First-principles data

MgCN2 (space group R-3m) by GW (G0W0@PBE) → calculated direct band gap 6.620 eV
Ca2BaSb2 (space group P-3m1, #164) by HSE06 → calculated direct band gap 2.206 eV
cubic calcium fluoride, +0.5% uniaxial strain along [001] by GW (G0W0@PBE) → calculated direct band gap 10.96 eV [lab value: unstrained CaF2 (Fm-3m): smallest direct gap = 12.1 eV (far-UV reflectance)]
NaSbN2 (space group R-3m, #166) by PBE0@PBE → calculated direct band gap 3.730 eV
AlB2N2P (space group I-4m2, #119) by rev-vdW-DF2 → calculated direct band gap 1.449 eV
fluorite-type tin dioxide by HSE06 → calculated direct band gap 2.997 eV [lab value: SnO2 (tetragonal, P42/mnm): band gap = 3.6 eV]
zinc telluride (space group F-43m, #216), -3.6% biaxial strain in the (001) plane, other dimensions held by optB86b-vdW → calculated direct band gap 1.409 eV [lab value: unstrained ZnTe (zinc blende, F-43m): band gap = 2.25 eV]
KO3Br (space group R3m, #160) by HSE06@PBE → calculated direct band gap 4.863 eV
B1 calcium selenide, +2% uniaxial strain along [001] by HSE06 → calculated direct band gap 3.989 eV [lab value: unstrained CaSe (Fm-3m): smallest direct gap = 4.9 eV (at an unstated temperature)]
carobbiite (potassium fluoride), at 15 GPa by LDA (VWN) → calculated direct band gap 7.433 eV [lab value: KF (Fm-3m) at ambient pressure: band gap = 11.0 eV]
cubic strontium fluoride (space group Fm-3m, #225), -1.5% biaxial strain in the (110) plane by HSE06@PBE → calculated direct band gap 9.236 eV
rock-salt calcium sulfide (space group Fm-3m, #225), +2.4% uniaxial strain along [001] by PBE+D3(BJ) → calculated direct band gap 3.083 eV [lab value: unstrained CaS (Fm-3m): smallest direct gap = 5.3 eV]